According to r²SCANh, LiTlS2 (lithium thallium sulfide) (Pna21) has a formation energy of -0.8 eV/atom.
According to r2SCAN, Li4FeH6 (lithium iron hydride) (Im-3m) has a formation energy of -0.4 eV/atom.
According to r2SCAN, the Y-Hg compound YHg2 (P6/mmm) has a formation energy of -0.5 eV/atom.
According to r²SCAN+U, Mn3F7 (P-1) has a formation energy of -2.9 eV/atom.
At the r2SCAN level, Ca2Cu4Si3P (P4mm) shows a formation energy of -0.5 eV/atom.
As measured, Ga2S3 (Cc) has a formation enthalpy of -516 kJ/mol (298 K, thermochemical tables). At the r²SCAN+D4 level, gallium(III) sulfide (Ga2S3) (P21/c) shows a formation energy of -0.8 eV/atom.
According to r2SCAN, Rb2BaPuO6 (R-3) has a formation energy of -2.3 eV/atom.
According to r2SCAN, U5Si3O (P63/mcm) has a formation energy of -0.9 eV/atom.
According to r2SCAN, the Lu-Ni-Tl compound Lu6NiTl2 (Immm) has a formation energy of -0.3 eV/atom.
When Ag2WO4 (phase not stated) is measured, the formation enthalpy is -965.71 kJ/mol. At the r²SCAN+rVV10 level, Ag2WO4 (Fddd) shows a formation energy of -1.4 eV/atom.
At the PBE level, zircon-type scandium arsenate (I41/amd) shows a formation energy of -2.2 eV/atom.
According to r²SCAN+rVV10, Mn2Ni5Pd (I4/mmm) has a formation energy of -0.2 eV/atom.
At the PBE level, the Cs-Ag compound CsAg (P-43m) shows a formation energy of 0.1 eV/atom.
At the r2SCAN level, Fe36B11 (iron boride) (Pm) shows a formation energy of -0.1 eV/atom.
At the PBE level, Nb4C3 (R-3m) shows a formation energy of -0.6 eV/atom.
Measurements on Sr2MgSi2O7 (P-421m) find a formation enthalpy of -921.74 kcal/mol (298 K). At the HSE06 level, Sr-åkermanite (strontium magnesium disilicate) (P-421m) shows a formation energy of -3.1 eV/atom.
At the rev-vdW-DF2 level, tetragonal thallium indium diselenide shows a formation energy of -0.5 eV/atom.
According to r²SCAN+D4, dimorphite (As4S3) (Pnma) has a formation energy of -0.1 eV/atom.
According to PBE, monoclinic fergusonite lutetium niobate has a formation energy of -3.1 eV/atom.
At the r2SCAN level, K2TlBrF4 (P4/mmm) shows a formation energy of -2.3 eV/atom.
At the r2SCAN level, YAlB2O6 (C2/c) shows a formation energy of -3.1 eV/atom.
Measurements on MgS (Fm-3m) find a formation enthalpy of -346 kJ/mol (298.15 K). At the r2SCAN level, B4 magnesium sulfide shows a formation energy of -1.7 eV/atom.
According to PBE, WB6 (tungsten boride) (P63/mmc) has a formation energy of -0.1 eV/atom.
According to r2SCAN, Rb2NaLaP2 (rubidium sodium lanthanum phosphide) (Ibam) has a formation energy of -0.8 eV/atom.
At the r²SCAN+D3 level, CaF2·5H2O (P1) shows a formation energy of -1.6 eV/atom.
According to PBE, zirconium sesquioxide (Zr2O3) (Pnma) (non-spin-polarized) has a formation energy of -3.0 eV/atom.
According to r2SCAN, the V-Ru-Pt-Be compound VRu3PtBe3 (R-3m) has a formation energy of -0.4 eV/atom.
According to r2SCAN, the La-Fe-Al compound LaFe4Al8 (I4/mmm) has a formation energy of -0.3 eV/atom.
At the PBE level, ThCoSi (thorium cobalt silicide) (Immm) shows a formation energy of -0.6 eV/atom.
According to PBE, the La-Ir-Ga compound LaIrGa2 (Cmcm) (non-spin-polarized) has a formation energy of -0.7 eV/atom.
At the r2SCAN level, tetragonal Cu3SnS4 shows a formation energy of -0.4 eV/atom.
According to r²SCAN+D4, USb2O6 (C2/m) has a formation energy of -2.3 eV/atom.